Calculations on zincblende zinc sulfide with PBE+U+D3(BJ) yield a ⟨ε∞⟩ of 5.755. Experiment gives it an electronic permittivity of 5.1 (cubic, 298 K).
With PBEsol, we obtain for Sc₃InGa₂N₆ in P3m1 (remark: doubtful) a ⟨ε∞⟩ of 6.846.
Calculations on brannerite-type cadmium metavanadate with PBEsol yield a ⟨ε∞⟩ of 6.196 and a static refractive index n(0) averaged over directions of 2.489.
Calculations on Na₅LiC₆ in Imm2 with PBEsol yield a ⟨ε∞⟩ of 2.744 and a static refractive index n(0) averaged over directions of 1.657.
With PBE, we obtain for ordered AlSb₀.₅P₀.₅ in Cm a ⟨ε∞⟩ of 10.43 and a static refractive index n(0) averaged over directions of 3.229.
Calculations on spinel cadmium gallate in Fd3̄m with PBEsol yield a ⟨ε∞⟩ of 4.585, a static refractive index n(0) averaged over directions of 2.141 and a linear birefringence (e-ray index minus o-ray index) of 0.000.
Calculations on ordered Ga₀.₅Al₀.₅N in P3m1 with r2SCAN+D3(BJ) yield a ⟨ε∞⟩ of 4.733, a static refractive index n(0) averaged over directions of 2.175 and a linear birefringence (e-ray index minus o-ray index) of 0.034. As measured, Ga0.5Al0.5N (alloy, P63mc) has an electronic permittivity of 4.4 (film, in the basal plane, infrared ellipsometry).
With PBEsol, we obtain for alpha-quartz germanium dioxide a ⟨ε∞⟩ of 3.176, a static refractive index n(0) averaged over directions of 1.782 and a linear birefringence (e-ray index minus o-ray index) of 0.033. In experiments on GeO2 (P3121), the refractive index is 1.735 (quartz) and the size of the birefringence is 0.04 (hexagonal). In experiments on GeO2 (P42/mnm), the electronic permittivity is 4.1 (in the basal plane).
With PBEsol, we obtain for cadmium metastannate in R32 (remark: doubtful) a ⟨ε∞⟩ of 5.375.
Calculations on ordered Mg₃Sb₀.₅P₀.₅As in Fmm2 with PBEsol (remark: doubtful) yield a ⟨ε∞⟩ of 9.111 and a static refractive index n(0) averaged over directions of 3.018.
With PBEsol, we obtain for Cd₃F₂Br₄ in I4/mmm a ⟨ε∞⟩ of 3.386.
Calculations on K2NaSbS4 in I-42m with r2SCAN yield a ⟨ε∞⟩ of 3.868, a static refractive index n(0) averaged over directions of 1.967 and a linear birefringence (e-ray index minus o-ray index) of 0.020.
With PBEsol, we obtain for HfGeSi₄N₈ in Pm a ⟨ε∞⟩ of 5.018.
With PBEsol, we obtain for ordered AlAs₀.₅P₀.₅ in P4̄m2 (remark: doubtful) a ⟨ε∞⟩ of 8.934 and a static refractive index n(0) averaged over directions of 2.989.
Calculations on Na₆BiSbO₈ in P2 with PBE (remark: doubtful) yield a ⟨ε∞⟩ of 3.739 and a static refractive index n(0) averaged over directions of 1.934.
With PBEsol, we obtain for titanium orthosilicate in Pmc2₁ a ⟨ε∞⟩ of 2.737 and a static refractive index n(0) averaged over directions of 1.654.
With PBEsol, we obtain for ordered Ba₀.₇₅Sr₀.₂₅Cl₂ in Pm3̄m a ⟨ε∞⟩ of 3.042, a static refractive index n(0) averaged over directions of 1.744 and a linear birefringence (e-ray index minus o-ray index) of 0.000.
Calculations on Ti3GeO8 in P3m1 with PBEsol yield a ⟨ε∞⟩ of 2.926, a static refractive index n(0) averaged over directions of 1.710 and a linear birefringence (e-ray index minus o-ray index) of -0.003.
Calculations on rock-salt CsH in Fm-3m with PBEsol yield a ⟨ε∞⟩ of 3.295, a static refractive index n(0) averaged over directions of 1.815 and a linear birefringence (e-ray index minus o-ray index) of 0.000. Experimentally, it has a refractive index of 1.28 (at 589 nm).
Calculations on zinc metasilicate in R32 with PW91 yield a ⟨ε∞⟩ of 3.841.
Calculations on cubic strontium titanate with PBE yield a ⟨ε∞⟩ of 6.333. In the lab, SrTiO3 (Pm-3m) shows an electronic permittivity of 6.1 (refractive index squared).
With r2SCAN, we obtain for NaH in Fm-3m a ⟨ε∞⟩ of 2.881.
Calculations on KLi₃PbO₄ in P1̄ with PBEsol yield a ⟨ε∞⟩ of 3.918 and a static refractive index n(0) averaged over directions of 1.979.
Calculations on ordered AlIn₀.₅Ga₀.₅O₃ in R3 with PBEsol yield a ⟨ε∞⟩ of 3.995, a static refractive index n(0) averaged over directions of 1.999 and a linear birefringence (e-ray index minus o-ray index) of -0.048.